First-principles data

Ba$_{4}$SrZr$_{5}$O$_{15}$ (Cmmm) / r2SCAN+rVV10 / electron band mass 0.51 m₀
CoNiO$_{3}$ (R$\bar{3}$), ε$_{biax}$ = -3% in the (0001) plane / LDA / total magnetic moment per atom 0.2 μB/atom
HfTiS$_{4}$ (P2$_{1}$/m) / PBEsol / V/N 18 Å³/atom
ilmenite NaSbO3 (R-3), -1.2% biaxial strain in the (0001) plane / PET-OMAD-S (machine-learned potential) (remark: without LO-TO splitting) / highest-frequency Γ mode without LO–TO splitting 633 1/cm
Ge3Si3N8 (P-6) / optB88-vdW / V/N 12 Å³/atom
Hg$_{6}$SSe$_{2}$Te$_{3}$ (P3m1) / PET-OMat-S (machine-learned potential) / bulk elastic modulus 36 GPa
Au4NCl (I-4m2), at 4 GPa / PBEsol / density of electronic states g(E) within roughly 0.2 eV on either side of the Fermi level 0.218 states/eV per atom
γ-InSe (R3m), +1% biaxial strain in the (0001) plane / rVV10 (remark: without LO-TO splitting) / highest-frequency Γ mode without LO–TO splitting 207 1/cm [measured: unstrained InSe (gamma (layered), R3m): highest zone-centre phonon 227 cm⁻¹ (Raman)]
ZrSiCSn (P3m1) / optB86b-vdW (remark: doubtful: it includes the strain energy of another functional's geometry) / ΔE$_{f}$ 0.2 eV atom⁻¹
MgZnW2O8 (P2), +2% biaxial strain in the (001) plane / PET-OMAD-S (machine-learned potential) / E$_{strained}$ − E$_{unstrained}$ 5.934 meV per atom / average in-plane stress (tensile positive) 4.169 GPa
Zr$_{3}$NbTi$_{4}$Si$_{8}$ (Pmm2) / PBE / V/N 16 Å³/atom
CdHgS2 (P3m1), -3.6% biaxial strain in the (10-10) plane / PET-OMAD-S (machine-learned potential) (remark: without LO-TO splitting) / highest-frequency Γ mode without LO–TO splitting 303 1/cm
Au6GaAlF12 (R-3m), at 10 GPa / HSE06@PBE / calculated lowest direct bandgap 1.354 eV
GeSiO$_{4}$ (F$\bar{4}$3m) / HSE06 / calculated E$_{gap}$ 6.2 eV
In2Pd3Ge (R-3m) / LDA / density of electronic states g(E) within roughly 0.2 eV on either side of the Fermi level 0.486 states/eV per atom
W4MoN5 (P-6m2), +1% uniaxial strain along [0001] / r2SCAN / calculated E$_{gap}$ 0.0 eV
Sr$_{3}$Mn$_{2}$O$_{5}$ (Immm) / PBE+U / ΔE$_{f}$ -2.5 eV atom⁻¹
CSi$_{3}$O$_{8}$ (P3m1) / revTPSS (remark: doubtful: it includes the strain energy of another functional's geometry) / ΔE$_{f}$ -2.2 eV atom⁻¹
quartz (SiO$_{2}$) (P3$_{2}$21) / BKS (force field) / lowest ω$_{opt}$(Γ) (< 0 if imaginary) 169.7 1/cm
Ta2O5 (Cm), +3% shear strain between [010] and [001] / HSE06@PBE / calculated E$_{gap}$ 5.0 eV [measured: Ta2O5 (phase not stated): band gap 4.0 eV (n-type)]
PbCaSb$_{4}$O$_{12}$ (P$\bar{3}$1m) / PBEsol / V/N 14 Å³/atom
W2S3Se (P-6m2), P-6m2 order with 20% unlike pairs / PBE0@PBE / calculated E$_{gap}$ 1.6 eV
MgSnN$_{2}$ (P$\bar{6}$m2) / PET-OMat-S (machine-learned potential) / V/N 13 Å³/atom
HfGeSi$_{2}$O$_{8}$ (Imm2), ε$_{biax}$ = -1% in the (001) plane / HSE06@PBE / calculated E$_{gap}$ 4.6 eV
CaAgO$_{2}$ (Cmme), uniaxial strain ∥ [001]: -2.4% / PBEsol / V/N 13 Å³/atom
ZrS$_{2}$ (P$\bar{3}$m1), ε$_{biax}$ = -0.75% in the (0001) plane / PBE+D3(BJ) (remark: without LO-TO splitting) / highest-frequency Γ mode without LO–TO splitting 330 1/cm [measured: unstrained ZrS2 (P-3m1): highest zone-centre phonon 335 cm⁻¹ (Raman at room temperature)]
BiTeCl (P6$_{3}$mc), ε$_{biax}$ = -1% in the (0001) plane / revPBE+D3(BJ) / V/N 31 Å³/atom
NaLaMn$_{2}$O$_{6}$ (P4/mmm), uniaxial strain ∥ [110]: -1.6% / MACE-MPA-0 (machine-learned potential) (remark: not the ground state) / E$_{strained}$ − E$_{unstrained}$ 2.143 meV per atom / uniaxial stress (tension positive) -3.774 GPa
LaLuAl2O6 (P4/mmm) / HSE06 / calculated E$_{gap}$ 4.7 eV
Sn$_{4}$S$_{5}$Se$_{3}$, 2D sheet, uniaxially strained in-plane by +1%, normal to a shortest lattice vector, remaining dimensions unchanged / LDA (remark: doubtful) / ionization potential 6.3 eV
L12 AuNi$_{3}$ / MACE-MPA-0 (machine-learned potential) / lowest ω$_{opt}$(Γ) (< 0 if imaginary) 121.8 1/cm
SnPtS$_{4}$, 2D sheet, under an in-plane biaxial strain of +2% / PW91 / ionization potential 6.3 eV